| crystal | symmetry | system | functional | remark | result | measured |
|---|---|---|---|---|---|---|
| Ni3Ti2S2 (nickel titanium sulfide) | #166 | - | PET-OMat-S (machine-learned potential) | without LO-TO splitting | ω_max(Γ) 377 cm⁻¹ | - |
| AlBNP | #156 | - | rSCAN | - | me* 0.42 m₀ | - |
| hexagonal close-packed Lu | - | at 2 gigapascals | r2SCAN | - | electron-phonon resistivity at 300 K 48.0 uOhm cm | Lu (P63/mmc) at ambient pressure: resistivity 58.2 μΩ cm (polycrystal, 295 K, handbook value) |
| hcp Y | P63/mmc | - | AM05 | - | N(E) within ~0.2 eV of EF 1.927 states/eV per atom; Fermi-surface average of vF 2.819 10⁵ m/s; direction-averaged Drude plasma frequency 4.102 eV; intraband plasma frequency ωp (E ∥ ab) 3.441 eV; unscreened plasma frequency along c 5.176 eV; orientationally averaged ρλ figure of merit 10.17 10⁻¹⁶ Ω m² | - |
| GeSiC2 | P-6m2 | - | HSE06@PBE | - | calculated E_gap 2.09 eV | - |
| Na2Te (sodium telluride) | #225 | -2% strain applied along the [001] axis | LDA | - | volume per atom 30.2 Å3/atom | unstrained Na2Te (Fm-3m): volume 32.42 Å³/atom (diffraction) |
| Mg3InC (magnesium indium carbide) | #221 | - | PET-OMat-S (machine-learned potential) | - | lowest optical-branch frequency at the BZ center (negative for an imaginary mode) 130.8 cm⁻¹ | - |
| zinc-blende BP | #216 | -1% strain applied along the [111] axis | PBEsol | - | bulk elastic modulus 175 GPa | unstrained BP (zinc blende, F-43m): bulk modulus 173 GPa (elastic measurements) |
| MgAl2O4 spinel | #227 | -3% equibiaxial strain in (001) | TPSS | - | volume per atom 9.3 Å3/atom | unstrained MgAl2O4 (Fd-3m): volume 9.45 Å³/atom (diffraction) |
| BAl2P3 | #44 | - | SCAN | - | calculated E_gap 1.16 eV | - |
| fcc Ir | #225 | at 10 gigapascals | PBEsol | - | lattice parameter a 3.799 Å; D_calc 23.28 g/cm³; average nearest-neighbor distance 2.686 Å; distance from iridium to the closest atom in its first coordination shell 2.686 Å; distance from iridium to the furthest atom in its first coordination sphere 2.686 Å; volumetric strain -2.399 % | Ir (Fm-3m) at ambient pressure: density 22.56 g/cm³ (at STP); Ir (fcc, Fm-3m) at ambient pressure: a = 3.823 Å |
| rock-salt LaS | #225 | -2% equibiaxial strain in (001) | r2SCAN | - | N(E) within ~0.2 eV of EF 0.534 states/eV per atom; Fermi-surface average of vF 7.361 10⁵ m/s; direction-averaged Drude plasma frequency 5.975 eV; intraband plasma frequency ωp (E ∥ ab) 6.058 eV; unscreened plasma frequency along c 5.804 eV; orientationally averaged ρλ figure of merit 11.18 10⁻¹⁶ Ω m² | - |
| xenotime YPO4 | - | - | LDA | - | ΔEf -3.36 eV atom⁻¹ | - |
| ordered AgAl0.5Ga0.5Te2 | #82 | - | PBEsol | - | longitudinal sound velocity vl (polycrystalline) 3.582 km/s; aggregate shear-wave velocity VS 1.766 km/s; Debye temperature ΘD from the average sound velocity 190.2 K | - |
| HfNiGe (hafnium nickel germanide) | #216 | - | PBEsol | doubtful | static dielectric constant 24.0 | - |
| LaB6 (lanthanum boride) | #221 | +2% strain applied along the [001] axis | PBE | - | N(E) within ~0.2 eV of EF 0.121 states/eV per atom | - |